Computed values

1. Mo2OsB2 [P4/mbm]: PBE formation energy -0.3 eV/atom
2. Li2BrCl [P-4m2]: PBE formation energy -1.7 eV/atom
3. ScTiRe [I4mm]: r2SCAN formation energy -0.2 eV/atom
4. Th2Os [I4/mcm]: r2SCAN formation energy -0.3 eV/atom
5. TlAl3Te5 [Cm]: r2SCAN+rVV10 formation energy -0.5 eV/atom
6. MgMn6Ga4Sn2 [P6/mmm]: r2SCAN formation energy -0.1 eV/atom
7. Cs4ZnAs2 [R-3m]: r2SCAN+rVV10 formation energy -0.6 eV/atom
8. Heusler Co2TiSn: PBE formation energy -0.4 eV/atom [measured: formation enthalpy = -154 kJ/mol, or -0.398 eV/atom (powder, 298 K, high-temperature direct synthesis calorimetry)]
9. Rb2AgFeBr6 [I4/m]: r2SCAN+rVV10 formation energy -1.2 eV/atom
10. K2HfI6 [C2/m]: r2SCAN+rVV10 formation energy -1.3 eV/atom
11. LiOH (anhydrous lithium hydroxide) [P1]: r2SCAN+rVV10 formation energy -1.6 eV/atom [measured: LiOH (P4/nmm): formation enthalpy = -484.93 kJ/mol (298.15 K)]
12. SrCaSn [P-62m]: r2SCAN formation energy -0.8 eV/atom
13. Pd2FeAl [I4/mmm]: r2SCAN formation energy -0.5 eV/atom
14. RbCrSb [P4/nmm]: r2SCAN+rVV10 formation energy -0.3 eV/atom
15. RbNdZnO3 [C2/m]: r2SCAN formation energy -2.3 eV/atom
16. YbLu2Te4 [C2/m]: r2SCAN+rVV10 formation energy -1.6 eV/atom